Computed values

hcp TcH by linear response in r2SCAN → electron-phonon mass enhancement parameter λ 0.41
Nd2Ti2O5Te2 in I4/mmm by a learned potential, on a structure that the potential relaxed and DFT didn't → volume after relaxation with a machine-learning interatomic potential instead of DFT 18.14 Å³ per atom, formation energy from a machine-learning potential on its own relaxed structure without DFT relaxation -2.860 eV per atom, MLIP energy above competing phases (MLIP-relaxed structure, no DFT relaxation) 75 meV/atom
cubic perovskite TlMnCl₃ in Pm3̄m by r2SCAN+rVV10 → max. atomic moment 4.34 μ_B, μ_0M_s 0.00 T, min(E_non-FM) − EFM -83 meV per magnetic atom; vs measured: TlMnCl3 (phase not stated): ordered moment 4.7 μB (for Mn, 4.2 K, neutron diffraction)
orthorhombic BiAlS₃ in Ama2 by r2SCAN+rVV10 → net spin moment 0.00 μB/atom
tetragonal NaInGeTe₄ in I4̄, element: In by PET-OMAD, harmonic (on a structure that the potential relaxed and DFT didn't) → MLIP-predicted lowest ω_opt(Γ) (< 0 if imaginary) 40 1/cm, ω_max(Γ) (MLIP, no LO-TO splitting) 223 1/cm, phonon ω_min over cell-doubling q (ML potential, < 0 if imaginary) 13 1/cm, frequency of the most unstable phonon mode with a machine-learned interatomic potential (negative, or 0 if all modes are stable) 0 1/cm, highest phonon wavenumber calculated with a machine-learning force field 231 1/cm, average phonon frequency from a machine-learning interatomic potential 110 1/cm
LaCuSe2 in P21/c, temperature: 300 by Boltzmann equation in PET-MAD, on a structure that the potential relaxed and DFT didn't → proportion of lattice thermal conductivity due to interband phonon tunnelling at 300 K (Boltzmann transport, machine-learned interatomic potential) 13 %, MLIP-BTE ratio of four-phonon to total scattering for heat-conducting modes at T = 300 K 9 %, thermal-conductivity-weighted median phonon mean free path at 300 K from the BTE with a machine-learning interatomic potential 24.9 nm
rhombohedral IrBr₃ in R3̄ by DFT-HSE06 → calculated band gap 2.86 eV
orthorhombic Cs₂O₂ in Immm by r2SCAN+rVV10 → E_f -1.23 eV per atom; vs measured: formation enthalpy -120.5 kcal/mol
orthorhombic KIO₂F₂ in Pca2₁ by DFT-r2SCAN → calculated band gap 4.75 eV
cubic BeAlB in F4̄3m by DFT-HSE06 → calculated band gap 0.24 eV
tetragonal LuNi₂B₂C in I4/mmm by DFT-r2SCAN → volume per atom 10.4 Å³ per atom
rhombohedral NpHfN₂ in R3̄m by DFT-r2SCAN → ρ_calc 13.94 g/cm³, E_hull (compound itself excluded from the hull) -47 meV/atom, energy of cohesion 6.87 eV per atom, DOS(EF) 0.54 per eV per atom
rhombohedral TlOCl in R3̄m by an optimally tuned hybrid (PBE-based, with a spin-orbit correction) → offset of the lowest direct gap above the band gap, calculated with the optimally tuned hybrid 0.08 eV
orthorhombic K₂AsP₂ in Fmmm by r2SCAN+rVV10 → E_f -0.54 eV per atom
hexagonal Sc₄AgC₂I in P6̄m2 by r2SCAN+rVV10 → E_f -0.68 eV per atom
trigonal Li₂MoO₃(TeO₃) in P3̄ by r2SCAN+rVV10 → volume per atom 12.1 Å³ per atom; vs measured: Li2MoO3(TeO3) (P21/c): volume 12.17 Å³/atom (293 K, diffraction)
Ta6BeGe in Pm-3 by DFT-r2SCAN → net spin moment 0.00 μB/atom
Na3ScF6 in P21/c by DFT-r2SCAN (remark: without LO-TO splitting) → highest-frequency Γ mode without LO–TO splitting 517 1/cm
cubic CsAlH₄ in F4̄3m by DFT-HSE06 → calculated band gap 5.73 eV
Cd3UO6 in P21/c by DFT-r2SCAN → ρ_calc 8.22 g/cm³, E_hull (compound itself excluded from the hull) 12 meV/atom, energy of cohesion 4.66 eV per atom
tetragonal TaNbO₅ in I4/mmm by r2SCAN with independent particles and HSE06's gap → ε∞ (IPA) 4.40, reciprocal dispersive power 23.4, maximum theoretical power conversion efficiency (PCE) of a solar absorber layer 500 nm thick 0.2 %, optical absorption coefficient α at 589 nm 0.00 per μm
orthorhombic CsCu₂I₃ in Cmcm by DFT-r2SCAN → calculated band gap 2.36 eV
monoclinic Li₃Pb₂Cl₇ in C2/m by r2SCAN+rVV10 → ρ_calc 4.43 g/cm³, energy of cohesion 3.46 eV per atom
tetragonal BiOI by r2SCAN+D4 → ρ_calc 7.83 g/cm³, E_hull (compound itself excluded from the hull) -35 meV/atom; vs measured: density 7.922 g/cm³
cubic CuSe in F4̄3m by DFT-r2SCAN → intrinsic resistivity at 300 K 18.6 μΩ·cm
MgPdSb in P63mc by r2SCAN, for the best-conducting or the mean polarisation → energy of the first plasmon for the polarisation of highest conductivity or averaged over polarisations 2.05 eV
BPO4 in Pa-3 by DFT-r2SCAN → calculated band gap 7.97 eV
monoclinic KCu₃Se₂ in C2/m by DFT-r2SCAN → calculated lowest direct bandgap 0.41 eV
chalcopyrite MgSiP₂ in I4̄2d by time-dependent LDA → main peak position of the TDDFT energy-loss function 16.5 eV
tetragonal RaPtHgIn₂ in I4mm by r2SCAN+rVV10 → net spin moment 0.00 μB/atom
hexagonal BaPdHg in P6₃/mmc by DFT-PBEsol → lowest principal resistivity ρ_min at 300 K (phonon scattering only) 18.44 μΩ·cm, electrical resistivity anisotropy ratio (max/min) 2.14, Ziman resistivity ρe-ph at T = 77 K 5.27 μΩ·cm, temperature coefficient of the phonon-limited resistivity at 300 K 0.34 % per K, Drude relaxation time at 300 K 12.9 fs, PBEsol plasma energy 4.11 eV
rhombohedral K₂NaCu₃As₂ in R3̄m by DFT-r2SCAN → volume per atom 23.5 Å³ per atom